First-principles data

HSE06+D3 gives rhombohedral C60 polymer (C) in R-3m a calculated direct gap E_g^dir of 1.50 eV, a ρ_calc of 2.03 g/cm3 and an energy relative to the most stable decomposition products of 434 meV atom⁻¹. In the lab, C (diamond, Fd-3m) shows a smallest direct gap of 7.4 eV (300 K). In the lab, C (hexagonal, P63/mmc) shows a density of 2.25 g/cm³ (293 K).
HSE06 predicts that HfZrO4 (HZO) in I-4m2, #119 has a calculated direct gap E_g^dir of 5.94 eV.
HSE06 predicts that C2 Li1 N4 Y1 in Pbcn, #60 has a calculated direct gap E_g^dir of 4.78 eV and a calculated band gap with SOC of 4.68 eV.
HSE06 predicts that TaNiAl in F-43m has a calculated direct gap E_g^dir of 0.21 eV and a calculated band gap with SOC of 0.09 eV.
HSE06 predicts that LiThPtIn in F-43m has a calculated direct gap E_g^dir of 1.02 eV and a calculated band gap with SOC of 0.64 eV.
HSE06 predicts that Mg2ZnO3 in Cmcm has a calculated direct gap E_g^dir of 5.27 eV.
HSE06 predicts that Br6 Cl6 Hf1 Mo6 S14 in R-3m, #166 has a calculated direct gap E_g^dir of 2.84 eV.
r2SCAN+rVV10 gives Br4 Mg1 Rb2 in I4/mmm, #139 a calculated direct gap E_g^dir of 4.79 eV.
HSE06 gives wurtzite boron phosphide a calculated direct gap E_g^dir of 3.62 eV. As measured, BP (F-43m) has a smallest direct gap of 4.25 eV (film, photo- and electroreflectance).
HSE06 predicts that Zn4SeS3 in P-43m has a calculated direct gap E_g^dir of 3.08 eV and a calculated band gap with SOC of 3.02 eV.
r2SCAN+rVV10 gives B1 Cs1 S4 in P4/ncc, #130 a calculated direct gap E_g^dir of 2.36 eV.
r2SCANh predicts that Chevrel-phase MgMo3Se4 in P-1, #2 has a calculated direct gap E_g^dir of 2.07 eV, a calculated band gap with SOC of 1.94 eV, a ρ_calc of 6.27 g/cm3 and an energy relative to the most stable decomposition products of -22 meV atom⁻¹.